Simulation summary

PBEsol run on Ti4C3N (Pm-3m), Zr_Ti center (next to 4 C and 2 N), sublattice concentration 1/16 finished: density of states within about 0.4 eV of the Fermi energy = 0.240 states/eV per atom
PBE+D3(BJ) run on Re3WS6Se2 (P3m1) (remark: doubtful: the cell and its end members may not have kept one structure) finished: ΔH_mix relative to W2S3Se (P3m1) and Re2S3Se (P3m1) = 15.38 meV/atom
WC run on NbC, (0001) film, about 9 Å thick, with In for the outermost Nb finished: density of states within about 0.2 eV of the Fermi energy = 0.183 states/eV per atom
r2SCAN run on NbO (niobium(II) oxide) (Pm-3m), (110)-oriented surface, 10.9 Å thin film finished: specific surface energy = 2.37 J/m2
PBEsol run on LaAu (Cmcm), at a (001) biaxial strain of -0.5% finished: a-axis length = 3.912 Å, lattice parameter b = 11.31 Å, lattice constant c = 4.787 Å [lab value: LaAu (Cmcm): a = 3.95, b = 11.2, c = 4.78 Å (on the paper's own axes)]
LDA run on L21 MnCo2Si, Vac_Mn^{×} center, cell size N_atoms = 32 finished: average outward relaxation of the first-neighbor shell around the defect = -0.006 Å, maximum host-atom displacement = 0.037 Å
r2SCAN run on NaYbS2 (R-3m), neutral Yb vacancy, 28-atom cell (remark: 4f levels left out; 4f moments left out) finished: net μ_spin per cell = 3 μ_B, maximum spin magnetic moment on a single atom = 0.264 μ_B
PBE0@PBE run on InAl2Sb3 (P3m1), (11-20)-oriented surface, 6.7 Å thin film finished: conduction band minimum below the vacuum level = 4.18 eV
PBEsol run on Al2SeS, isolated sheet finished: a-axis length = 3.647 Å, distance between the outermost atomic planes = 3.088 Å, average bond length from Al to its 4 closest atoms = 2.439 Å
PBE+D3(BJ) run on L12 Ag3Mg, (111)-oriented surface, 7.2 Å thin film (remark: doubtful: the k-mesh, or the interpolation on it, may be too coarse) finished: density of states within about 0.2 eV of the Fermi energy = 0.415 states/eV per atom
PBE run on Ta2MoCo (Fm-3m), (110)-oriented surface, 8.9 Å thin film finished: density of states within about 0.2 eV of the Fermi energy = 0.856 states/eV per atom, electron spin polarization in an energy window around E_F = 7.88 %, maximum spin magnetic moment on a single atom = 0.991 μ_B
PET-OMat-S (machine-learned potential) run on Pt2ZnAg (P4/mmm), neutral Zn-on-Pt antisite, 32-atom cell, from the pure elements finished: ΔE_f = -0.50 eV
vdW-DF-C09 run on B27 titanium monosilicide, (001)-oriented surface, 7.5 Å thin film finished: work function Φ = 3.89 eV
MACE-MPA-0 (machine-learned potential) run on beta-Ge3N4 (P63/m), (0001) surface, 6.2 Å film finished: specific surface energy = 1.68 J/m2
r2SCAN run on BeZnSTe (R3m), (11-20)-oriented surface, 7.8 Å thin film finished: E_vac − E_VBM = 5.58 eV
HSE06@PBE run on InGaSb2, (11-20) thin film, thickness ≈ 9 Å, As substituted for the outermost Sb finished: conduction band minimum below the vacuum level = 3.64 eV
PBEsol run on C40 NbSi2 (P6222), (0001) surface, 10.9 Å film finished: mean nearest-neighbour distance = 2.573 Å, height difference between the highest and lowest nuclei in the film = 8.830 Å, separation of the closest pair of atoms = 2.545 Å
r²SCAN+rVV10 run on PdNiInSb (Pmn21), (100) surface, 5.5 Å film (remark: doubtful: it includes the strain energy of another functional's geometry) finished: specific surface energy = 1.30 J/m2
PET-MAD-S 1.6 (machine-learned potential) run on TaC (tantalum(IV) carbide) (P63/mmc), (11-20)-oriented surface, 7.4 Å thin film finished: specific surface energy = 2.69 J/m2 [lab value: TaC (phase not stated): mean surface energy = 1.29 J/m² (1373 K)]
SevenNet-l3i5 (machine-learned potential) run on TaNbC2 (R-3m), Mn_Ta center, sublattice concentration 1/7 finished: substitutional energy = 2.38 eV
PBEsol run on In2CS (R3m), neutral O interstitial, 28-atom cell finished: maximum host-atom displacement = 0.899 Å
PET-OMAD-S (machine-learned potential) run on C49 titanium disilicide (Cmcm) finished: volume per atom = 13.9 A^3/atom [lab value: TiSi2 (Fddd): volume = 14.14 Å³/atom (diffraction)]
PBEsol run on WMoS2Se2, Cl_Se center in a sheet, biaxial strain ε_∥ = +2.25%, Cl doping level 12.5% (remark: doubtful) finished: net μ_spin per cell = 0.998 μ_B, maximum spin magnetic moment on a single atom = 0.228 μ_B
PBE+D3(BJ) run on WMoSe4 (Pmmn), isolated sheet, 1 ML (remark: doubtful) finished: electron band mass = 0.68 mₑ
PBE0@PBE run on AlGaCl6, Pb_Ga center in a sheet, sublattice concentration 1/4 finished: conduction band minimum below the vacuum level = 6.22 eV
MACE-MPA-0 (machine-learned potential) run on Sn3STe2 (P-3m1) finished: G_VRH = 20.20 GPa, modulus of elasticity (Hill average) = 52.30 GPa, elastic tensor component C11 = 69.09 GPa, elastic tensor component C12 = 28.33 GPa, elastic tensor component C13 = 33.50 GPa, elastic tensor component C33 = 54.18 GPa
PBE run on La3ScGe3 (P-6m2), Zr substituting for Sc, 1 in 4 finished: density of states within about 0.4 eV of the Fermi energy = 0.722 states/eV per atom
PBEsol run on MoPt2-type VPt2, (001)-oriented surface, 4.2 Å thin film (remark: doubtful: it includes the strain energy of another functional's geometry) finished: specific surface energy = 2.78 J/m2
rev-vdW-DF2 run on H5As3O10 (P-1) (remark: doubtful) finished: directionally averaged hole effective mass (harmonic mean) = 5.198 mₑ
vdW-DF run on NiAl (nickel monoaluminide), (110) thin film, thickness ≈ 12 Å, Pt substituted for the outermost Al finished: work function Φ = 4.92 eV
PBEsol run on ZnCdGe2As4 (I-4) finished: ρ_calc = 5.453 g/cm^3, mean nearest-neighbour distance = 2.467 Å, a-axis length = 5.796 Å, lattice constant c = 11.29 Å, average bond length from Cd to its 4 closest atoms = 2.594 Å, average bond length from Zn to its 4 closest atoms = 2.460 Å
LDA run on Cs2ZrBr3I3 (R3m), Vac_Zr^{×} center, cell size N_atoms = 36 finished: net μ_spin per cell = 2 μ_B, maximum spin magnetic moment on a single atom = 0.965 μ_B